Q: What does MACE-MPA-0 (machine-learned potential) give for Y2NiN2 (I4/mmm, tetragonal)?
A: The K_0 is 147 GPa.

Q: What does HSE06 hybrid DFT give for LiH2SeI (Pmma, orthorhombic)?
A: The a-axis length is 7.498 Å, the b lattice parameter is 4.313 Å and the unit cell dimension c is 6.745 Å.

Q: What does HSE06 hybrid DFT give for Ge substituting for Si (site 3 of 9) in SnSi3 (P3m1) (1 in 27)?
A: The density of states within about 0.4 eV of the Fermi energy is 0.052 states/eV per atom.

Q: What does r2SCAN meta-GGA give for the point defect Mg_Ca (next to 6 Ca and 8 Pd) in Ca3LaPd4 (P4/mmm, tetragonal) (1/12 substitution)?
A: The a-axis length is 3.544 Å, the unit cell dimension c is 14.04 Å, the ⟨d⟩ from the doped site to its 14 NNs is 3.119 Å and the change in cell volume per atom is -1.566 %.

Task: estimate the HISS result for the (001) surface of Sr2Pb (Pnma) (10.1 Å film).
Answer: computed electronic band gap 0.25 eV

Task: estimate the mBEEF result for the point defect C_N in Li7AuN2 (Cmmm, orthorhombic) (1/12 substitution) (remark: doubtful: it includes the strain energy of another functional's geometry).
Answer: ΔE_sub 3.80 eV

Q: What does DFT (PBEsol) give for the (110) face of Mn2Ni4Zn3 (C2/m, monoclinic) (film thickness 9.9 Å)?
A: The magnetization M is 0.91 μB per atom.

Task: estimate the r2SCAN meta-GGA result for the neutral point defect V_Zn in Hf2Fe2Zn (P4/mbm, tetragonal) (30-atom supercell, referenced to the pure elements).
Answer: E_form 2.57 eV

Task: estimate the DFT (PBEsol) result for Ag2In2GeO6 (C2/m) (remark: without LO-TO splitting).
Answer: maximum zone-center phonon frequency (no LO-TO splitting) 612 1/cm

Task: estimate the PET-OMat-S (machine-learned potential) result for Hf2Ni2Zn3 (C2/m, monoclinic).
Answer: shear modulus (VRH average) 52.16 GPa, Young's modulus (Voigt–Reuss–Hill average) 137.0 GPa, Poisson's ratio from the Hill-averaged bulk and shear moduli 0.314, polycrystalline longitudinal elastic wave velocity v_l 4.296 km s⁻¹, polycrystalline transverse sound velocity 2.239 km s⁻¹ and θ_D^el 300.5 K

Q: What does DFT (PBEsol) give for the (001) surface of Pd3AuSn (C2/c) (9.2 Å film)?
A: The density of states within about 0.2 eV of the Fermi energy is 0.486 states/eV per atom.

Task: estimate the DFT (PBEsol) result for the (110) face of Co8Si (I4/mmm, tetragonal) (film thickness 15.6 Å).
Answer: E_vac − E_F 4.88 eV

Task: estimate the HISS result for the neutral point defect v_V (site 4 of 4) in V15Ru (Pm-3m, cubic) (supercell size: 32 atoms).
Answer: density of states within about 0.4 eV of the Fermi energy 0.967 states/eV per atom

Q: What does PET-OMat-S (machine-learned potential) give for the (10-10) surface of VIr3 (P63/mmc) (9.4 Å film)?
A: The γ_surf is 2.66 J m⁻².

Task: estimate the HSE06 hybrid DFT result for Cu2NiO3 (Pmmn, orthorhombic) (remark: not the ground state; doubtful: it includes the strain energy of another functional's geometry).
Answer: formation energy -0.90 eV per atom

Task: estimate the HSE06 hybrid DFT result for the point defect Sc_In in silver indium telluride (I-42d, tetragonal) (1/8 substitution) (remark: doubtful: it includes the strain energy of another functional's geometry).
Answer: ΔE_sub -1.64 eV

Measurements on ScFe4Al8 (I4/mmm) find a = 8.602, c = 4.998 Å.
Q: What does r2SCAN meta-GGA give for ScFe4Al8 (I4/mmm, tetragonal)?
A: The a-axis length is 8.612 Å and the unit cell dimension c is 4.969 Å.

Q: What does HSE06 hybrid DFT give for Mg4Sb2N (I4/mmm)?
A: The density of states within about 0.4 eV of the Fermi energy is 0.329 states/eV per atom.

Task: estimate the HSEsol result for the (101) surface of Ra2TeF2 (I4/mmm) (8.5 Å film).
Answer: electron affinity 0.88 eV

Task: estimate the DFT (PBEsol) result for PdCu2Al (F-43m, cubic).
Answer: cell volume per atom 12.9 Å3/atom

Q: What does BLYP give for a (110) slab of ordered Zr0.5Ti0.5O2 (t_film ≈ 7 Å, surface ∥ parent {100}_tet)?
A: The E_vac − E_VBM is 7.36 eV.

Q: What does DFT (PBEsol) give for the (110) face of Pt4Cu (I4/m, tetragonal) (film thickness 8.6 Å)?
A: The γ_surf is 2.50 J m⁻².

Q: What does HSE06 hybrid DFT give for the (100) face of HfIr8 (I4/mmm, tetragonal) (film thickness 8.2 Å)?
A: The E_vac − E_F is 4.61 eV.

Q: What does HSE12 give for the (010) face of M-type gadolinium tantalate (C2/c, monoclinic) (film thickness 11.0 Å)?
A: The magnetization M is 1.17 μB per atom.

Q: What does DFT (PBEsol) give for YScAg4 (P-1)?
A: The a-axis length is 3.608 Å, the b lattice parameter is 5.132 Å, the unit cell dimension c is 7.173 Å, the density is 8.118 g cm⁻³, the mean nearest-neighbour distance is 2.891 Å and the avg. distance from Ag to its 10 NNs is 2.954 Å.

Experiment gives Cd0.5Zn0.5S0.5Se0.5 (wurtzite, P63mc) a band gap of 2.45 eV (film, 300 K, optical transmission).
Task: estimate the r²SCAN+D3(BJ)-ATM result for the neutral point defect V_S (site 4 of 4) in CdZnSSe (Pm, monoclinic) (supercell size: 32 atoms).
Answer: computed largest E_g near the Fermi energy 1.263 eV and computed gap between the highest occupied and lowest unoccupied levels 1.263 eV

Task: estimate the r2SCAN meta-GGA result for the neutral point defect V_Zn (site 7 of 7) in Zn7Se5Te2 (R3m, rhombohedral) (supercell size: 42 atoms) (remark: doubtful).
Answer: total magnetization of the cell 0.500 μB and maximum local spin moment 0.076 μB

Task: estimate the HSE06 hybrid DFT result for the (010) surface of In2SnTeO8 (Cmmm) (10.5 Å film).
Answer: computed electronic band gap 2.67 eV

Task: estimate the r2SCAN meta-GGA result for the neutral point defect V_Pd (5-fold site) in La2Pd3InSn4 (P-4m2, tetragonal) (supercell size: 30 atoms).
Answer: density of states within about 0.4 eV of the Fermi energy 0.425 states/eV per atom

Q: What does DFT (PBEsol) give for a neutral B interstitial in AuNiSb (F-43m) (24-atom cell, from the pure elements)?
A: The E_form is 1.96 eV.

Q: What does HSE06 hybrid DFT give for a neutral Mg vacancy in Mg2ZrO4 (Fd-3m) (28-atom cell)?
A: The computed largest E_g near the Fermi energy is 4.194 eV, the computed gap between the highest occupied and lowest unoccupied levels is 0.808 eV, the total magnetization of the cell is 2 μB and the maximum local spin moment is 0.457 μB.

Task: estimate the r2SCAN meta-GGA result for Pd2PtNi5 (Cmmm, orthorhombic) (remark: doubtful: it includes the strain energy of another functional's geometry).
Answer: excess enthalpy over a mechanical mixture of Cmmm Pt3Ni5 and Cmmm Pd3Ni5 4.827 meV/atom